Simulation summary

SnGe$_{4}$SeTe$_{4}$ [No. 8]
functional: rVV10
remark: doubtful: it relaxed to a cell whose proportions differ from the given one's by over 8%
mean atomic volume: 29.4 Å^3/atom

KTO [No. 63]
functional: DFT-LDA
mean atomic volume: 18.8 Å^3/atom
measured: KTaO3 (Pm-3m): volume = 12.69 Å³/atom (298 K, diffraction)

ZnMn2O4 [I41/amd], +1.2% uniaxial strain along [001]
functional: PET-OMat-S (machine-learned potential)
remark: not the ground state
mean atomic volume: 11.4 Å^3/atom
measured: unstrained ZnMn2O4 (I41/amd): volume = 10.80 Å³/atom (diffraction)

K$_{4}$ZnAsP [No. 160]
functional: MACE-MPA-0 (machine-learned potential)
mean atomic volume: 35.7 Å^3/atom